formula & space group & case & method & volume [Å³ per atom] & observed \\
\hline
Pt2Rh2CuAl3 & Pmmm & superlattice with 3/3 periodicity & MACE-MPA-0 (machine-learned potential) & 14 & - \\
CsTmO2 & R-3m & - & r2SCAN & 18 & - \\
K2ScInO4 & P-3m1 & 1 + 1 superlattice & HSE06 & 14 & - \\
Ga2AlInO4 & R-3m & superlattice with 2/2 periodicity & SevenNet-l3i5 (machine-learned potential) & 13 & - \\
NiPtGe4 & P2/m & superlattice with 1/1 periodicity & r2SCAN & 16 & - \\
Ba2ZnHgO4 & P2/m & superlattice with 1/1 periodicity & rSCAN & 23 & - \\
CdZn5S6 & R3 & - & Stillinger-Weber (force field) & 21 & - \\
RbHTe & P21/m & - & r2SCAN & 35 & - \\
MoBO4 & I-4 & - & PBEsol & 14 & - \\
Y3PSb2 & I4/mmm & - & PBEsol & 26 & - \\
MnFePtNi3 & Pmmm & 1 + 1 superlattice & PBEsol & 12 & - \\
Nb2Fe3Pt3 & Pmmm & - & PBEsol & 14 & - \\
C54 titanium digermanide & Fddd & - & PBEsol & 15 & volume 15.97 Å³/atom (diffraction) \\
RbKAuP & Ama2 & - & PET-OMat-S (machine-learned potential) & 31 & - \\
LaPtGe2 & Cmcm & - & SevenNet-l3i5 (machine-learned potential) & 22 & - \\
chalcopyrite magnesium silicon arsenide & - & - & SCAN+rVV10 & 23 & - \\